Calculated properties

Y2In (space group P63/mmc) by r2SCAN+rVV10 => modulus of elasticity in shear 31 GPa, Young's modulus 79 GPa
ordered ZnTe$_{0.5}$S$_{0.5}$ (space group Cm, #8) by r2SCAN meta-GGA => enthalpy of formation -0.73 eV per atom
CFPa (space group C2/m, #12) by r2SCAN meta-GGA => modulus of elasticity in shear 68 GPa, Young's modulus 173 GPa
FeCo8 (space group I4/mmm) by r2SCAN meta-GGA => modulus of elasticity in shear 82 GPa, Young's modulus 216 GPa
La2Sn2O7 (space group Fd-3m) by r2SCAN meta-GGA => calculated density 6.75 g/cm^3, formation energy with respect to competing phases -120 meV atom⁻¹, crystal binding energy relative to isolated atoms 5.93 eV per atom
Sr3V2O8 (space group Cmce) by HSE06 hybrid DFT => mean atomic volume 15.1 Å^3/atom; vs experimental value: Sr3V2O8 (R-3m): volume = 14.10 Å³/atom (diffraction)
Ag2MgSiSe4 (space group Pc), temperature: 600, bands: hse06, carriers: electrons, doping: 19 by r2SCAN's bands fitted to HSE06's (with spin-orbit coupling) => input bandgap (HSE06+SOC) 2.30 eV
Ga$_2$MgZr$_2$ (110) surface (space group P4/mbm, #127) by r2SCAN meta-GGA => γ$_{surf}$ 1.91 J m⁻²
ordered Mg$_{0.5}$Hg$_{0.5}$Se (space group I$\bar{4}$2d, #122) by HSEsol => mean atomic volume 27.0 Å^3/atom
Co$_3$Fe$_2$Mn (space group P4/mmm, #123) by r2SCAN meta-GGA => total magnetic moment per atom 2.33 μ_B/atom
AlO$_6$Ta$_2$ (space group P4$_2$/mnm, #136) by r2SCAN0 => enthalpy of formation -3.12 eV per atom
CuGa3As2Te2 (space group P-4m2), (001) surface by r2SCAN+rVV10 (remark: may be polar) => γ$_{surf}$ 1.14 J m⁻²
CdHg$_2$Se$_2$Te (space group I$\bar{4}$m2, #119) by r2SCAN+rVV10 => bulk elastic modulus 48 GPa
Sn$_3$Te$_3$Y$_{10}$ (space group P$\bar{6}$2m, #189) by r2SCAN meta-GGA => second-highest principal plasma energy divided by the highest 0.69, solar absorption efficiency of a flat surface 53 %, visible light transmittance of a film 200 nm thick 0.00 %, plasmonic FOM (−Re ε/Im ε) at 555 nm 0.00, reflectivity at 555 nm 44 %, reflectivity difference ΔR between polarisations at λ = 555 nm 1 points
CaO$_4$Zn$_3$ (space group Cm, #8) by G₀W₀@r2SCAN (with r2SCAN's spin-orbit coupling added) => theoretical G0W0+SOC direct band gap 3.40 eV, theoretical direct QP gap minus fundamental QP gap (G_0W_0, SOC included) 0.00 eV
GaS$_3$Sc$_4$ (space group I4/mmm, #139) by r2SCAN meta-GGA => λ⟨ω²⟩ (r2SCAN, with any SOC correction) 163 meV², logarithmically averaged phonon energy ħω_log 24.7 meV
TiPtZn2 (space group F-43m), (110) surface by r2SCAN meta-GGA => WF 4.45 eV
Cu$_2$S$_3$Si (space group Cmc2$_1$, #36) by HSE06+D3 => total magnetic moment per atom 0.00 μ_B/atom
Mg$_3$Nb$_2$O$_8$ (space group C2/c, #15), temperature: 300 by HSE06 hybrid DFT => lattice thermal conductivity along the c axis at room temperature (BTE, HSE06) 6.25 W/mK
AgSr$_3$ (space group Cmcm, #63) by r2SCAN meta-GGA => theoretical band gap 0.00 eV
MgNd$_5$ (space group R32, #155) by r2SCAN+rVV10 => calculated density 6.35 g/cm^3, formation energy with respect to competing phases 24 meV atom⁻¹, N(E$_F$) 0.85 per eV per atom
Sn$_5$Te$_6$ (space group R$\bar{3}$m, #166) by optB86b-vdW => theoretical band gap 0.00 eV
In$_4$Rh$_2$Sc$_5$ (space group Pbam, #55) by Meep, on r2SCAN => extinction ratio of the wire grid at 365 nm 27.1 dB, wire-grid polarizer transmittance at 365 nm 65 %
Li$_4$Mn$_3$O$_{16}$Ti$_5$ (space group Cm, #8) by r2SCAN+U (remark: the magnetic order is undecided) => largest local moment 4.04 Bohr magnetons, μ$_{0M}$ 0.20 T, lowest energy among non-FM spin configurations, referenced to FM -25 meV per magnetic atom
thortveitite-type indium pyrosilicate by r2SCAN meta-GGA => theoretical smallest direct band-gap energy E$_g$,dir 3.61 eV
C$_3$N$_4$Ti$_8$ (space group C2/m, #12) by r2SCAN meta-GGA => plasma energy ħω_p (r2SCAN) 3.71 eV, r2SCAN resistivity of a square wire of width 8 nm at room temperature 33.1 uOhm cm, electrical resistivity due to phonon scattering at 77 K, calculated with Ziman's formula and the r2SCAN functional 1.13 uOhm cm, Drude transport lifetime τ$_{tr}$ at room temperature 16.1 fs, r2SCAN phonon-limited TCR at room temperature 0.492 % per K, maximum-to-minimum directional resistivity ratio from the r²SCAN functional 1.22
HfBi (space group Cmcm), gap: HSE06 by r2SCAN, with independent particles => thickness needed to block 193 nm light to OD 3 40 nm, real part of the film's complex refractive index at 193 nm 1.47, thin-film extinction coefficient (k) at λ = 193 nm 2.68
chalcopyrite MgSiP2 (space group I-42d) by AMSET without the carriers' screening of phonons (r2SCAN's bands fitted to HSE06's, with spin-orbit coupling) => AMSET electron drift mobility at T = 600 K 102 cm2/V·s, AMSET-calculated power factor (PF) at 600 K, maximised over electron concentration 9.7 μW/(cm K²), thermoelectric power from AMSET for 10¹⁹ electrons/cm³ at 600 K -249 μV K⁻¹, ZT at optimal n-type doping (T = 600 K, assumed κ$_L$) 0.38, electron drift mobility along the second-best axis at T = 600 K from AMSET 102 cm2/V·s, intrinsic electron–polar-phonon scattering rate at 600 K 43.7 per ps
rocksalt tin monocarbide by r2SCAN+rVV10 => calculated density 8.15 g/cm^3, formation energy with respect to competing phases 1206 meV atom⁻¹, crystal binding energy relative to isolated atoms 4.38 eV per atom, N(E$_F$) 0.44 per eV per atom
AuInTi$_6$ (space group Pm$\bar{3}$, #200) by GGA-PBEsol => bulk elastic modulus 134 GPa
AlTa$_3$ (space group Cmcm, #63) by r2SCAN, from the Fermi surface => ⟨ω$_p$⟩ 2.89 eV
LaGeSe3 (space group P21/c) by phonons at Γ and the response to a field (r2SCAN+rVV10) => static dielectric constant ε$_s$ (AMSET input) 15.5, effective polar optical phonon energy 21 meV